Calculated properties

At the DFT (PBEsol) level, orthorhombic PtNiGe2 (space group Pmn2_1) shows a near-Fermi-level density of states (DOS, window half-width ≈ 0.4 eV) of 0.327 states/eV per atom.
At the DFT (PBEsol) level, rhombohedral Cd2SnGeO6 (space group R3) shows a calculated density of 7.455 g/cm³, a nearest-neighbor distance averaged over all atoms of 1.987 angstrom, a cell length a of 5.419 angstrom, a lattice parameter c of 13.46 angstrom and a mean separation ⟨d⟩ between cadmium and its 6 closest neighbors of 2.380 angstrom.
According to DFT (PBE), cubic NiS (nickel monosulfide) (space group Fm-3m) has a cell volume per atom of 13.2 Å3/atom. Experimentally, NiS (R3m) has a volume of 14.02 Å³/atom (diffraction).
According to PBE+D3(BJ), a neutral gallium-on-selenium antisite (Ga_Se) (site 1 of 3) in trigonal Ga4Se3S (space group P3m1) (32 atoms per supercell) has a mean outward displacement of first-shell atoms from the defect site of 0.026 angstrom and a maximum displacement of a host atom from its unrelaxed position of 0.106 angstrom.
At the DFT (PBE) level, rhombohedral ZrNb3C4 (space group R-3m) shows a cell length a of 3.202 angstrom and a lattice parameter c of 31.40 angstrom.
According to r2SCAN+SOC, a neutral carbon vacancy (V_C) in tetragonal ThAl4C4 (space group I4/m) (27 atoms per supercell) has a near-Fermi-level density of states (DOS, window half-width ≈ 0.4 eV) of 0.138 states/eV per atom.
At the r2SCAN meta-GGA level, cubic Laves phase LuAl2 (space group Fd-3m) shows a near-Fermi-level density of states (DOS, window half-width ≈ 0.4 eV) of 0.458 states/eV per atom.
According to DFT-LDA, phase V sodium sulphate(001) surface (9.4 Å slab) (remark: doubtful: it includes the strain energy of another functional's geometry) has a surface energy of 0.49 J/m2.
According to DFT (PBE), orthorhombic VTiO4(100) surface (space group Cmmm) (13.0 Å slab) has a near-Fermi-level density of states (DOS, window half-width ≈ 0.2 eV) of 0.268 states/eV per atom, a spin polarization near the Fermi level of 99.00 % and a max. atomic spin moment ms of 0.972 μ_B.
At the PET-OMAD-S (machine-learned potential) level, a neutral titanium vacancy (V_Ti) in tetragonal HfTiGa4 (space group I-4m2) (24-atom host supercell, chemical potentials taken from the elemental phases) shows a defect formation energy of 1.97 eV.
At the HSE06 hybrid DFT level, ferroelectric lithium tantalate shows a calculated band gap of 5.18 eV. When it is measured, the band gap is 4.5 eV (UV absorption edge).
According to LAK, the (100) face of monoclinic MgSiO3 (magnesium metasilicate) (space group C2/m) (12.6 Å slab) has an E_vac − E_VBM of 8.12 eV.
At the DFT (PBEsol) level, monoclinic Cs4PdNiSb4 (space group C2/m) shows a minimum interatomic distance of 2.506 angstrom.
According to DFT (PBEsol), layered LCO (remark: doubtful) has a calculated widest gap in the density of states around EF of 0.981 eV and a calculated occupied-unoccupied gap of 0.981 eV.
At the rev-vdW-DF2 level, chalcopyrite silver indium diselenide(110) surface (4.3 Å slab) (remark: doubtful: it includes the strain energy of another functional's geometry) shows a surface energy of 0.37 J/m2.
According to DFT (PBE), the (11-20) face of rhombohedral ZnSiN2 (zinc silicon nitride) (space group R3m) (9.2 Å slab) has a surface energy of 0.92 J/m2.